DFT results

[DFT-r2SCAN] Li₃MgB₂C₂ (No. 156): density = 1.86 g/cm³, energy above competing phases = 45 meV/atom, cohesive energy = 4.56 eV/atom, states at Fermi level = 0.13 per eV per atom
[r2SCAN+U+V (U and V by linear response)] KCuNiF6 (P42/mmc), element: Cu: largest moment of an atom by r2SCAN+U+V = 1.74 μB
[DFT-r2SCAN] SrLu2O4 (Cmcm): electronic permittivity by r2SCAN = 3.93
[DFT-HSE06] ordered K₀.₅Na₀.₅BF₄ (No. 155): energy of formation = -3.13 eV per atom
[DFT-r2SCAN] GdRuAl₄Ge₂ (No. 166) (remark: the magnetic order is undecided): net moment = 0.00 μB per atom
[DFT-r2SCAN] NaZn₂InS₄ (No. 164): computed least direct gap = 2.63 eV
[r2SCAN+U+rVV10] Mn₂CrCl₆ (No. 12): net moment = 0.67 μB per atom
[DFT-PBE] MoP (No. 187): net moment = 0.00 μB per atom
[optB86b-vdW] (PI4)(PO2I2) (P1): computed band gap = 1.12 eV
[HSEsol] CsAu₃S₂ (No. 166): energy of formation = -0.50 eV per atom
[DFT-HSE06] Li4BeO3 (C2221): computed least direct gap = 7.23 eV
[DFT-r2SCAN] CsPbO(CO₃) (No. 1): density = 5.82 g/cm³, energy above competing phases = 60 meV/atom, cohesive energy = 4.71 eV/atom
[DFT-r2SCAN] Ni₄BP (No. 123): volume = 10.5 Å³ per atom
[DFT-r2SCAN] LaBiCo₂O₆ (No. 99): density = 7.15 g/cm³, energy above competing phases = 122 meV/atom, cohesive energy = 5.10 eV/atom
[r2SCAN+U] LiMnO₂ (No. 113): volume = 9.3 Å³ per atom [experimental value: LiMnO2 (Pmmn): volume = 9.23 Å³/atom (diffraction)]
[DFT-PBEsol] RbGeF₃ (No. 161): net moment = 0.00 μB per atom
[optB86b-vdW] KSnAs (No. 186): volume = 31.3 Å³ per atom [experimental value: volume = 31.21 Å³/atom (diffraction)]
[DFT-r2SCAN] EuRh₄As₃ (No. 123): volume = 17.6 Å³ per atom
[a learned potential, which relaxed it where DFT didn't] LiBeVS₄ (No. 23): volume, as a learned potential alone relaxes it = 20.85 Å³ per atom, formation energy, as a learned potential alone relaxes it = -0.964 eV per atom, energy above rivals, as a learned potential alone relaxes it = 179 meV per atom
[r2SCAN+rVV10] NaLaHf₂O₆ (No. 44): net moment = 0.00 μB per atom
[DFT-r2SCAN] Sc₄Hf₄Ni₂Al₉ (No. 187): net moment = 0.00 μB per atom
[r2SCAN+U] Cr₂SbO₆ (No. 12): computed band gap = 0.10 eV
[DFT-HSE06] Li2HfTeO6 (R3): computed least direct gap = 5.61 eV, density = 6.53 g/cm³, energy above competing phases = -4 meV/atom
[DFT-PBEsol] YMn2Ge2 (I4/mmm): largest atomic moment = 2.01 μB, magnetisation = 0.00 T, size of the spin polarisation at Fermi level = 0.0 %, lead of parallel spins over the best other order = -16 meV per magnetic atom [experimental value: ordered moment = 2.23 μB (for Mn, 2 K, neutron powder diffraction)]